DFT results

formula & space group & system & theory & remark & result & experiment \\
\hline
trigonal OsTa2 & P-3m1 & - & SevenNet-l3i5 (machine-learned potential) & without LO-TO splitting & top zone-centre optical mode 176 cm⁻¹ & - \\
tetragonal In2TiLa5N2 & I4/mmm & - & HSE06 hybrid DFT & without LO-TO splitting & top zone-centre optical mode 512 cm⁻¹ & - \\
orthorhombic B5N3PAs & Imm2 & - & PET-OMAD-S (machine-learned potential) & without LO-TO splitting & top zone-centre optical mode 1007 cm⁻¹ & - \\
rock-salt ZrN & - & - & DFT (PBEsol) & - & electronic density of states near the Fermi level (within about 0.4 eV) 0.307 states/eV per atom; polycrystalline shear modulus in the Voigt-Reuss-Hill approximation 157.5 GPa; isotropic Young's modulus in the Voigt–Reuss–Hill (VRH) scheme 395.7 GPa; elastic stiffness coefficient c11 593.7 GPa; elastic stiffness coefficient c12 109.0 GPa; elastic stiffness coefficient c44 117.2 GPa & shear modulus = 157 GPa (cubic rocksalt), Young's modulus = 510 GPa (fcc), C11 = 471 GPa (295 K, neutron scattering), C12 = 88 GPa (rock salt), C44 = 138 GPa (295 K, neutron scattering) \\
monoclinic ZrCu2Te3 & C2/m & at a pressure of 4 GPa & r2SCAN-L & - & calculated electronic band gap 0.00 eV & - \\
cubic AuMoZr2 & Fm-3m & - & r2SCAN meta-GGA & - & crystallographic density Dx 10.35 g/cm³; mean nearest-neighbour distance 2.915 Å; length of lattice vector a 6.731 Å; mean bond length between the Zr site and its 8 nearest neighbours 2.915 Å & - \\
CrAg3S4 & P-43m & - & r2SCAN meta-GGA & - & volume per atom 27.2 Å³/atom & - \\
hexagonal Hf2N2Se & P6_3/mmc & -0.75% biaxial strain parallel to (0001) & DFT (PBEsol) & - & softest optical mode frequency at q = 0 (negative if unstable) 53.41 cm⁻¹ & - \\
B4P2AsSb & P-4m2 & - & mBJ & - & hole effective mass (harmonic mean over directions) 0.285 m₀ & - \\
rhombohedral MoTiS4 & R3m & at the lattice parameters of ZrMoS4 & MS0 & - & electronic density of states near the Fermi level (within about 0.2 eV) 0.362 states/eV per atom & - \\
trigonal InLiGeF6 & P312 & - & r2SCAN meta-GGA & - & hole effective mass (harmonic mean over directions) 1.380 m₀ & - \\
tetragonal RbCsS & P4_2/mmc & - & evGW0@r2SCAN & - & calculated smallest valence-to-conduction band gap at the same k-point 3.635 eV & - \\